Calculations on TaWNi [Ima2, no. 46] with HSE06 hybrid DFT yield an average volume per atom of 14.6 Å^3/atom.

With PET-OMAD-S (machine-learned potential), we obtain for chalcopyrite LiAlTe2 an average volume per atom of 29.4 Å^3/atom.

With r2SCAN meta-GGA, we obtain for V8Pd [I4/mmm] an average volume per atom of 13.4 Å^3/atom.

With DFT-LDA, we obtain for NaSrInF6 [P312, no. 149] an average volume per atom of 15.0 Å^3/atom.

With r2SCAN+rVV10, we obtain for VP [I41md, no. 109] an average volume per atom of 13.1 Å^3/atom. Experimentally, VP (P63/mmc) has a volume of 13.62 Å³/atom (diffraction).

With DFT-LDA, we obtain for Ti5Pt3 [Im-3m] an average volume per atom of 14.9 Å^3/atom.

With r2SCAN meta-GGA, we obtain for ReB3 [R-3m, no. 166] an average volume per atom of 9.1 Å^3/atom.

With DFT (PBEsol), we obtain for HgZn4SSe4 [I-4m2, no. 119] an average volume per atom of 22.9 Å^3/atom.

With DFT (PBEsol), we obtain for Sr4PbO5 [I4, no. 79] an average volume per atom of 16.9 Å^3/atom.

Calculations on In3BN4 [P-43m, no. 215] with r2SCAN meta-GGA yield an average volume per atom of 12.5 Å^3/atom.

With PET-OMat-S (machine-learned potential), we obtain for ScPtNiGa [P-6m2, no. 187] an average volume per atom of 16.1 Å^3/atom.

Calculations on Rh2CuGe [Fm-3m, no. 225] with DFT (PBEsol) yield an average volume per atom of 12.9 Å^3/atom.

Calculations on CaLaIrNi [Amm2] with DFT (PBEsol) yield an average volume per atom of 22.1 Å^3/atom.

Calculations on CdHgZn2Te3Se [Cm, no. 8] with PET-OMat-S (machine-learned potential) yield an average volume per atom of 31.4 Å^3/atom.

With r2SCAN meta-GGA, we obtain for Pb4SSe2Te [P2/m] an average volume per atom of 30.1 Å^3/atom.

With PET-OMAD-S (machine-learned potential), we obtain for Zn3TiRh4 [P4/mmm] an average volume per atom of 13.3 Å^3/atom.

Calculations on NaCaYF6 [P3, no. 143] with PET-MAD-S 1.6 (machine-learned potential) yield an average volume per atom of 12.1 Å^3/atom.

With DFT (PBEsol), we obtain for Ta3Cr [P4/mmm, no. 123] (+1% biaxial strain in the (100) plane) an average volume per atom of 16.2 Å^3/atom.

Calculations on NiS2 [P-3m1, no. 164] with r2SCAN+rVV10 yield an average volume per atom of 15.7 Å^3/atom. Measurements on NiS2 (Pa-3) find a volume of 15.24 Å³/atom (135 K, diffraction).

With r2SCAN meta-GGA, we obtain for LaZnGa3 [I4mm, no. 107] an average volume per atom of 19.8 Å^3/atom.

Calculations on CsClF6 [R-3] with SevenNet-l3i5 (machine-learned potential) yield an average volume per atom of 18.8 Å^3/atom.

With HSE12, we obtain for Fe2NiSi [Imm2, no. 44] an average volume per atom of 11.3 Å^3/atom.

Calculations on RuSe2 [Pa-3] with r2SCAN meta-GGA yield an average volume per atom of 17.7 Å^3/atom. Measurements on it find a volume of 17.42 Å³/atom (diffraction).

With r2SCAN+rVV10, we obtain for Ge2SeTe [R3m] (+1.5% uniaxial strain along [1-100]) an average volume per atom of 26.9 Å^3/atom.